DFT results

1. CdZrO3 (R3c), +1.5% uniaxial strain along [1-100]: PBE effective mass of electrons 0.42 m_0
2. TaSbO5 (P2/m): MACE-MPA-0 (machine-learned potential) bulk elastic modulus 176 GPa
3. Fe-Ir-Al compound Fe2IrAl (P4/mmm), fixed Fe2CoAl cell: PBE computed VBM–CBM gap 0.0 eV
4. potassium metatantalate (Pm-3m), biaxial ε∥ = +2.4%, (111) plane: PBEsol (remark: doubtful: the result may have an error that comes from the set-up or the analysis) effective mass of electrons 0.40 m_0 [expt.: unstrained KTaO3 (perovskite, Pm-3m): electron mass = 0.8 m_e (density-of-states, Seebeck coefficient)]
5. Sc3AlN4 (C2/m): HSE06 computed VBM–CBM gap 1.3 eV
6. ordered Ge0.5Si2.5N4 (Pm), +2% uniaxial deformation along [010]: r²SCAN lattice parameter a 7.630 Å, cell parameter along the b axis 2.994 Å, c lattice constant 7.655 Å, theoretical density 3.557 g/cm³, mean nearest-neighbour distance 1.739 Å, distance from nitrogen to the closest atom in its first coordination shell 1.713 Å
7. La2YAl3O9 (P4/mmm), +1.5% biaxial strain in the (001) plane, other dimensions held: LAK effective mass of electrons 0.55 m_0
8. As3Sb (Pm): PBEsol theoretical density 6.169 g/cm³, mean nearest-neighbour distance 2.587 Å, lattice parameter a 4.162 Å, cell parameter along the b axis 3.922 Å, c lattice constant 5.731 Å, conventional unit cell angle β 94.33 deg
9. Al3As2Sb (I-4m2), -2% biaxial strain in the (001) plane: PET-OMAD-S (machine-learned potential) cell volume per atom 24 Å³ per atom
10. Ni-Ag-Cu-Sn compound Ni3Ag2CuSn2 (Pm): MACE-MPA-0 (machine-learned potential) (remark: without LO-TO splitting) highest optical phonon frequency at Γ 198 cm⁻¹
11. ordered Mg0.5Cd0.5Se (P6_3mc): PBEsol (remark: doubtful: it includes the strain energy of another functional's geometry) formation energy per atom -0.9 eV per atom
12. Ge7Si (Cmm2): r²SCAN longest center-to-vertex distance in the Ge coordination polyhedron 2.471 Å
13. ordered Ga0.5In0.5As (P3m1): PBEsol formation energy per atom -0.2 eV per atom
14. NbPtSe4 (niobium platinum selenide) (P2/m): PBE+D3(BJ) avg. NN distance at the Nb site (6 neighbors) 2.600 Å
15. Fe-Co-Pt-Ni compound FeCoPtNi5 (P4/mmm), -2.4% uniaxial deformation along [110]: PBE lattice parameter a 3.558 Å, c lattice constant 7.298 Å, theoretical density 10.84 g/cm³, mean nearest-neighbour distance 2.486 Å, distance from nickel to the closest atom in its first coordination shell 2.486 Å, longest center-to-vertex distance in the Ni coordination polyhedron 2.596 Å
16. InAlB2Sb4 (P-4m2), biaxial ε∥ = -2%, (110) plane: PET-OMat-S (machine-learned potential) elastic strain energy 6.426 meV/atom, mean in-plane normal stress in the tension-positive convention -2.018 GPa
17. BiInSe3 (bismuth indium selenide), 2D sheet: PBE lattice parameter a 4.081 Å, cell parameter along the b axis 7.110 Å, mean nearest-neighbour distance 2.793 Å, distance between the outermost atomic planes 6.802 Å, distance from selenium to the closest atom in its first coordination shell 2.734 Å, longest center-to-vertex distance in the Se coordination polyhedron 3.144 Å
18. zincblende cadmium(II) telluride, ε = +1% along [111], all other strain components zero: PBEsol elastic strain energy 0.521 meV/atom, axial stress under uniaxial loading (tensile positive) 0.674 GPa
19. TiTaNbC3 (titanium tantalum niobium carbide) (I4mm), biaxial ε∥ = +1.6%, (001) plane: LDA D(E) averaged from about 0.2 eV below to about 0.2 eV above EF 0.329 states/eV per atom, elastic strain energy 12.36 meV/atom, mean in-plane normal stress in the tension-positive convention 11.57 GPa
20. C54 TiGe2 (Fddd), +1.5% uniaxial strain along [010]: PBEsol cell volume per atom 16 Å³ per atom [expt.: unstrained TiGe2 (Fddd): volume = 15.97 Å³/atom (diffraction)]
21. ordered ZnSe0.5Te0.5 (R3m), ε = +2% along [0001], all other strain components zero: CHGNet 0.3.0 (machine-learned potential) (remark: without LO-TO splitting) highest optical phonon frequency at Γ 169 cm⁻¹
22. HfTiRu2O8 (P2/m), +2.4% uniaxial strain along [100]: PBEsol cell volume per atom 11 Å³ per atom
23. HgBaGeSe4 (Ama2), strained +5.4% in shear between [001] and [010]: PET-MAD-S 1.6 (machine-learned potential) elastic strain energy 5.648 meV/atom, shear stress τ 1.058 GPa
24. AlInPAs (R3m): r²SCAN computed VBM–CBM gap 1.3 eV
25. FeS (F-43m): r²SCAN (remark: doubtful: it includes the strain energy of another functional's geometry) relative energy vs. the P63/mmc polymorph -51.03 meV/atom
26. HfZrSnGeO8 (Pm), -0.5% uniaxial strain along [001]: PBEsol lattice parameter a 4.725 Å, cell parameter along the b axis 3.155 Å, c lattice constant 9.394 Å, theoretical density 6.985 g/cm³, mean nearest-neighbour distance 1.997 Å, distance from hafnium to the closest atom in its first coordination shell 2.053 Å
27. potassium calcium triiodide (P4/mbm): PW91 C33 37.79 GPa, C44 6.76 GPa, ν (Hill average) 0.299, isotropic aggregate VP 2.787 km/s, transverse elastic wave velocity in the polycrystal 1.493 km/s, Debye temperature derived from elastic moduli 139.8 K
28. FeCoB (Cm), -1.6% uniaxial strain along [010]: PBEsol longest center-to-vertex distance in the B coordination polyhedron 2.146 Å, strain averaged over the two transverse directions 0.465 %
29. spinel cadmium indium oxide (Fd-3m), biaxial ε∥ = +0.75%, (001) plane: PBEsol theoretical density 6.941 g/cm³, mean nearest-neighbour distance 2.180 Å, distance from cadmium to the closest atom in its first coordination shell 2.200 Å, longest center-to-vertex distance in the Cd coordination polyhedron 2.200 Å, lattice strain perpendicular to the (001) planes -1.014 % [expt.: unstrained CdIn2O4 (spinel, Fd-3m): density = 6.92 g/cm³ (powder)]
30. Ti8Fe7Al15 (Imm2): PBE formation energy per atom -0.4 eV per atom
31. FeCd2ClBr5 (P3m1): rVV10 cell volume per atom 27 Å³ per atom
32. Ga5AlN6 (gallium aluminum nitride) (Cm), biaxial ε∥ = +2.4%, (010) plane: PBEsol longest center-to-vertex distance in the Al coordination polyhedron 1.930 Å, lattice strain perpendicular to the (010) planes -1.180 %